Calculated properties

| Crystal | Symmetry | Case | Theory | V/N [Å³/atom] | experimental value |
|---|---|---|---|---|---|
| Sc3As2Se | P-3m1 | +1.5% uniaxial strain along [11-20] | DFT-PBEsol | 20.0 | - |
| Ru | Pm$\bar{3}$n | - | DFT (r2SCAN) | 13.9 | Ru (P63/mmc): volume 13.55 Å³/atom (diffraction) |
| Ta$_{3}$Co$_{3}$Cu$_{4}$ | P3m1 | - | DFT-PBEsol | 13.4 | - |
| Y$_{2}$HfO$_{5}$ | Cmcm | (001) biaxial strain, ε = +2.4% | DFT (r2SCAN) | 15.9 | - |
| CdZnSSe | Pmm2 | - | SevenNet-l3i5 (machine-learned potential) | 24.8 | - |
| ordered Na$_{0.75}$Li$_{0.25}$AlC | P$\bar{6}$m2 | - | hybrid DFT (HSE06) | 14.8 | - |
| PdAl$_{2}$ | Fm$\bar{3}$m | (110) biaxial strain, ε = -1% | DFT (r2SCAN) | 17.0 | - |
| CsCl-type IrAl | - | +1% uniaxial strain parallel to [110] | MS1 | 13.4 | - |